PBE run on NaYF4 (sodium yttrium fluoride), thin (11-20)-oriented layer, ~8 Å thick ({110} of the parent cubic lattice), outermost Y replaced by Sb finished: computed Eg (direct) = 4.816 eV
optB88-vdW run on CuCl (P42/ncm), sheet, 4 layers finished: computed Eg (direct) = 2.252 eV; vs observed: bulk CuCl (F-43m): band gap 3.4 eV (0 K)
LDA run on CdZnO2 (Cm, no. 8), (010) surface plane, film thickness 8.5 Å finished: computed Eg (direct) = 0.845 eV
HSE03 run on 1T-tin diselenide, two-dimensional structure, 1-layer finished: computed Eg (direct) = 1.607 eV; vs observed: bulk SnSe2 (P-3m1): smallest direct gap 1.62 eV (optical measurement)
revTPSS run on Sn2GeSe6 (C2/m, no. 12), two-dimensional structure, 3 layers thick finished: computed Eg (direct) = 0.338 eV
PBE+D3 run on BiSbTe3 (R3m, no. 160) (remark: doubtful: the gap is so narrow that the bands may be crossed or inverted) finished: computed Eg (direct) = 0.060 eV
HSE06@PBE run on CdHgZn2S4 (P3m1, no. 156), (11-20) surface plane, film thickness 7.9 Å finished: computed Eg (direct) = 2.781 eV
WC run on Li5AlO4 (Pmmn), (010) surface, 6.4 Å film finished: computed Eg (direct) = 3.194 eV
HSEsol run on Bi3SbSeTe5 (Cm), sheet, 1 layer finished: computed Eg (direct) = 1.471 eV
r2SCAN+rVV10 run on GeO (germanium monoxide) (P4/nmm, no. 129), two-dimensional structure, 2 layers thick finished: computed Eg (direct) = 1.840 eV
HSE06@PBE run on Al3NPAs (Imm2) finished: computed Eg (direct) = 1.213 eV
PBEsol run on In3GaTe2Se2 (C2, no. 5), (100) surface plane, film thickness 4.1 Å (remark: doubtful: the cells may differ in a second way, such as a distortion that only some of them made, so their differences needn't come from the stated change) finished: computed Eg (direct) = 1.384 eV
HSE06@PBE run on GeSi3 (Cmcm, no. 63), (110) surface plane, slab thickness 6.3 Å, H-passivated finished: computed Eg (direct) = 2.075 eV
HSE06@PBE run on GaBP2 (P3m1, no. 156), (11-20) surface plane, film thickness 3.5 Å finished: computed Eg (direct) = 2.025 eV
HSE06 run on GaAlPSb (P3m1), (11-20) surface, 4.1 Å film finished: computed Eg (direct) = 2.380 eV
HSE06@PBE run on CdZn2Te3 (I-4m2), (100) surface, 8.8 Å film finished: computed Eg (direct) = 2.421 eV
PBE run on Ag2GaAlO4 (P-3m1, no. 164) finished: computed Eg (direct) = 2.084 eV
PBE run on sinoite (disilicon dinitride oxide) finished: computed Eg (direct) = 4.880 eV
HSE06@PBE run on alpha-cristobalite GeO2 (P41212), (001) surface, 10.8 Å film finished: computed Eg (direct) = 4.068 eV; vs observed: bulk GeO2 (rutile, P42/mnm): band gap 4.68 eV
HSE03 run on rutile (titanium dioxide), (110) surface plane, film thickness 9.7 Å finished: computed Eg (direct) = 2.643 eV; vs observed: bulk TiO2 (rutile, P42/mnm): smallest direct gap 3.2 eV
PBE run on InAl2As3 (P3m1, no. 156), (11-20) surface plane, film thickness 6.2 Å finished: computed Eg (direct) = 0.538 eV
PBEsol run on Ba2PCl (R-3m) finished: computed Eg (direct) = 0.921 eV
HSE06 run on cubic rubidium borohydride (F-43m, no. 216) finished: computed Eg (direct) = 7.468 eV
HSE06@PBE run on CaAsTe3 (R-3) finished: computed Eg (direct) = 1.472 eV